We ran PBEsol on substitutional Ca on the Mg site in MgRh₂Pt (P4/mmm) (substituted fraction x = 1/8) and found that its DOS near EF (about ±0.4 eV) is 0.885 states/eV per atom. We ran r2SCAN+rVV10 on a 2D sheet of Ag₂HfCl₆ and found that its valence band maximum below the vacuum level is 7.12 eV. When YHf₄Ru₅ (P4/mmm) is calculated with N12 (remark: doubtful: it includes the strain energy of another functional's geometry), the heat of formation is -0.70 eV per atom. When a neutral N vacancy (site 2 of 5) in Sr₃Ga₃N₅ (P1̄) (periodic cell with 44 atoms) is calculated with r2SCAN+D3(BJ), the computed largest energy gap near the Fermi level is 1.158 eV and the computed energy separation between the highest filled and lowest empty states is 0.393 eV. When the (110) NbNiCuAl surface (F4̄3m) (film thickness 10.6 Å) is calculated with SevenNet-0 (machine-learned potential), the γ_surf is 1.33 J m⁻². We ran PBEsol on substitutional N on the S site in a sheet of HfSn₂S₂Se₄ (substituted fraction x = 1/6) and found that its E_vac − EF is 6.00 eV. We ran rVV10 on a 2D sheet of La₂SnI₂ (P3̄m1) (2L) and found that its valence band maximum below the vacuum level is 4.56 eV. We ran r2SCAN on the (100) surface of PtPd3 (I4/mmm) (7.8 Å film) and found that its average nearest-neighbor distance is 2.698 Å, its slab thickness between the outermost nuclei is 5.898 Å and its minimum distance between any two atoms is 2.672 Å. We ran MACE-MPA-0 (machine-learned potential) on neutral As on the Sb site (next to 4 In) in In₂Al₂AsSb₃ (P4̄m2) (32-atom host supercell, chemical potentials taken from the elemental phases) and found that its E_f is -0.28 eV. We ran PBEsol on Zn substituting for Al (site 2 of 4) in InGaAl4As6 (Pm) (1 in 16) (remark: doubtful) and found that its substitution energy E_sub is 1.02 eV. We ran PBEsol on scheelite-type LuVO4 (I41/a) and found that its volume per atom is 11.2 Å³ per atom. In experiments on LuVO4 (I41/amd), the volume is 12.80 Å³/atom (298 K, diffraction). We ran BLYP on a slab cut parallel to the (010) plane of Ag₂PdF₄ (thickness t ≈ 9 Å (ordered-cell indices), Br substitution at the outermost F sites) and found that its valence band maximum below the vacuum level is 5.38 eV. We ran SevenNet-l3i5 (machine-learned potential) on ZnCdSi2As4 (I-4) and found that its Debye temperature from elastic constants is 252.3 K. We ran PBEsol on NbW₂Si₆ (I4/mmm) and found that its heat of formation is -0.49 eV per atom. When the (100) zinc diphosphide surface (Pna2₁) (film thickness 9.2 Å) is calculated with MACE-MPA-0 (machine-learned potential), the γ_surf is 0.58 J m⁻². We ran HSE06 on the (112̄0) BeZnTe₂ surface (P3m1) (film thickness 6.2 Å) and found that its valence band maximum below the vacuum level is 6.04 eV.